DFT results

[LDA] Ga5PAs4 (space group Cm, monoclinic), mercury-for-gallium substitution (HgGa) (site 3 of 5), 1 in 15: calculated widest gap in the density of states around E_F = 0.374 eV, calculated energy of the lowest unoccupied state relative to the highest occupied state = 0.000 eV; vs experiment: undoped GaP0.2As0.8 (alloy, F-43m): band gap = 1.65 eV (300 K, direct, electroreflectance)
[HSE06] silicon (Si) (space group P-1, triclinic), neutral vacancy (VSi) (site 4 of 4), 32-atom cell: calculated widest gap in the density of states around E_F = 0.650 eV, calculated energy of the lowest unoccupied state relative to the highest occupied state = 0.650 eV; vs experiment: undoped Si (phase not stated): band gap = 1.12 eV (near room temperature)
[HSE06] GaBN2 (space group P3m1, trigonal), neutral boron vacancy (VB), 36-atom cell: calculated widest gap in the density of states around E_F = 2.833 eV, calculated energy of the lowest unoccupied state relative to the highest occupied state = 0.482 eV, net spin magnetic moment per cell = 2.999 Bohr magnetons, maximum atom-resolved spin moment = 0.532 Bohr magnetons
[PBE0] M'-yttrium tantalate (space group P2/c, monoclinic), nitrogen-for-oxygen substitution (NO) (3-fold site), 3.12% N (remark: doubtful): calculated widest gap in the density of states around E_F = 3.331 eV; vs experiment: undoped YTaO4 (P2/c): band gap = 5.1 eV (powder, absorption edge and luminescence excitation)
[rev-vdW-DF2] B1 lead sulphide, bromine-for-sulfur substitution (BrS), 1 in 16: calculated widest gap in the density of states around E_F = 0.305 eV, calculated energy of the lowest unoccupied state relative to the highest occupied state = 0.000 eV; vs experiment: undoped PbS (galena, Fm-3m): band gap = 0.4 eV
[PBEsol] spinel CdCr2Se4 (space group Fd-3m), neutral Cd vacancy, 28-atom cell: calculated widest gap in the density of states around E_F = 0.275 eV, calculated energy of the lowest unoccupied state relative to the highest occupied state = 0.000 eV; vs experiment: undoped CdCr2Se4 (spinel, Fd-3m): band gap = 1.3 eV (298 K, approximate)
[r²SCAN] Al2PAs (space group Cm, monoclinic), cadmium-for-aluminum substitution (CdAl) (next to 1 As and 3 P), under -3.6% of biaxial strain in the (11-20) plane ({110} on the underlying cubic axes), 1 in 18: calculated widest gap in the density of states around E_F = 1.014 eV, calculated energy of the lowest unoccupied state relative to the highest occupied state = 0.000 eV
[LDA] TiSi2O6 (space group C222, orthorhombic), fluorine-for-oxygen substitution (FO) (next to 2 Si), 4.17% F: calculated widest gap in the density of states around E_F = 3.329 eV, calculated energy of the lowest unoccupied state relative to the highest occupied state = 0.413 eV
[PBE0@PBE] AlGa2N3 (space group Imm2, orthorhombic), neutral gallium vacancy (VGa), 30-atom cell: calculated widest gap in the density of states around E_F = 1.765 eV, calculated energy of the lowest unoccupied state relative to the highest occupied state = 1.488 eV, net spin magnetic moment per cell = 3 Bohr magnetons, maximum atom-resolved spin moment = 0.233 Bohr magnetons; vs experiment: AlGa2N3 (alloy, P63mc): band gap = 4.09 eV (film, photoluminescence peak)
[r²SCAN] titanium orthosilicate (TiSiO4) (space group Cmmm, orthorhombic), under -2% of biaxial strain in the (001) plane (on the ordered crystal's own axes): calculated widest gap in the density of states around E_F = 1.508 eV, calculated energy of the lowest unoccupied state relative to the highest occupied state = 1.508 eV
[B3LYP] CsAgO (space group I4/mmm, tetragonal), neutral cesium-on-silver antisite (CsAg), 36-atom cell: calculated widest gap in the density of states around E_F = 2.945 eV, calculated energy of the lowest unoccupied state relative to the highest occupied state = 2.945 eV
[PBEsol] YLuCl6, tellurium-for-chlorine substitution (TeCl) in a sheet, 1 in 24: calculated widest gap in the density of states around E_F = 2.629 eV, calculated energy of the lowest unoccupied state relative to the highest occupied state = 0.695 eV
[PBE+D3(BJ)] PbSiC2 (space group P-4m2), Ge substituting for Si, 1 in 8: calculated widest gap in the density of states around E_F = 0.900 eV, calculated energy of the lowest unoccupied state relative to the highest occupied state = 0.900 eV
[PBE+D3] Sb4S3Te3, neutral antimony vacancy (VSb) (next to 5 S and 1 Te) in a sheet, 20-atom cell: calculated widest gap in the density of states around E_F = 0.800 eV, calculated energy of the lowest unoccupied state relative to the highest occupied state = 0.000 eV
[r²SCAN] In2GeSiO7 (space group Cm, monoclinic): calculated widest gap in the density of states around E_F = 3.148 eV, calculated energy of the lowest unoccupied state relative to the highest occupied state = 3.148 eV
[HSE06] Sn3SSe5 (space group P3m1, trigonal), neutral sulfur vacancy (VS), 36-atom cell: calculated widest gap in the density of states around E_F = 0.920 eV, calculated energy of the lowest unoccupied state relative to the highest occupied state = 0.920 eV; vs experiment: undoped Sn3SSe5 (alloy, P-3m1): optical gap = 1.41 eV (300 K, piezoreflectance)